Simulation summary

Formula & Space group & Case & Functional & Remark & Result & experiment \\
\hline
Ag1 Cu1 Si2 Zr1 & F222, orthorhombic & - & PET-OMAD-S (machine-learned potential) & - & volume per atom 15.3 Å³/atom & - \\
KCuHfS3 & Cmcm & neutral Hf-on-Cu antisite, 36-atom cell & HSE & - & computed widest band gap in the vicinity of the Fermi level 1.490 eV; computed gap between the highest occupied and lowest unoccupied levels 0.000 eV & undoped KCuHfS3 (Cmcm): band gap 1.7 eV (powder, diffuse reflectance) \\
BaWO4 & C2/c & S substituting for O, 1 in 16 & HSE & - & computed widest band gap in the vicinity of the Fermi level 4.749 eV; computed gap between the highest occupied and lowest unoccupied levels 4.749 eV & - \\
Ag2 Ba1 Ga2 Mg2 & R-3m, rhombohedral & - & LDA & - & DOS within ~0.2 eV of EF 0.561 states/eV per atom & - \\
Br4 Cu1 Ga1 & I-4, tetragonal & neutral Ga monovacancy (V_Ga), simulation box of 30 atoms & HSE & - & computed widest band gap in the vicinity of the Fermi level 2.375 eV; computed gap between the highest occupied and lowest unoccupied levels 0.438 eV; total magnetic moment per cell 3 Bohr magnetons; maximum atom-resolved spin moment 0.350 Bohr magnetons & - \\
Cs3 H4 Pd2 Rb1 & Amm2, orthorhombic & - & GGA-PBEsol & doubtful & orientationally averaged electronic relative permittivity εr,∞ 5.291; directionally averaged long-wavelength refractive index 2.300 & - \\
spinel Mg2GeO4 & - & - & r²SCAN & - & volume per atom 10.0 Å³/atom & volume 10.01 Å³/atom (diffraction) \\
Al2 As1 Ga1 P2 & Cm, monoclinic & neutral As monovacancy (V_As), simulation box of 36 atoms & r²SCAN & - & mean radial shift ⟨Δr⟩ of the defect's first neighbours (negative if inward) -0.188 Å; maximum host-atom displacement Δr_max 0.371 Å & - \\